Computed values

AgZnPO4 [I-4], -0.8% biaxial strain in the (001) plane / DFT (r2SCAN) (remark: without LO-TO splitting) / highest Γ-point phonon frequency 1021 1/cm
Au4Se4IBr3 [P1] / DFT (r2SCAN) (remark: without LO-TO splitting) / highest Γ-point phonon frequency 248 1/cm
strontium lanthanum niobium oxide (Sr2LaNbO6) [I4/m] / r2SCAN+D3(BJ) (remark: without LO-TO splitting) / highest Γ-point phonon frequency 789 1/cm
SrPb2Br5Cl [Cm], on the lattice of CaPb2Br5Cl / DFT-PBEsol (remark: without LO-TO splitting) / highest Γ-point phonon frequency 203 1/cm
mercury indium lead chloride (HgIn2PbCl4) [C2/m] / PET-OMAD-S (machine-learned potential) (remark: without LO-TO splitting) / highest Γ-point phonon frequency 196 1/cm
rhombohedral tungsten disulfide, (0001) in-plane biaxial strain of +4.5% / rev-vdW-DF2 (remark: without LO-TO splitting) / highest Γ-point phonon frequency 406 1/cm [experimental value: WS2 (P63/mmc): highest zone-centre phonon = 438 cm⁻¹ (at 300 K, by infrared reflectance, on a pressed pellet)]
Zn4Se3Te [Pmm2] / DFT-PBEsol (remark: without LO-TO splitting) / highest Γ-point phonon frequency 222 1/cm
Zn2PN3 [Cmc21], +1% uniaxial strain along [100] / DFT-PBEsol (remark: without LO-TO splitting) / highest Γ-point phonon frequency 965 1/cm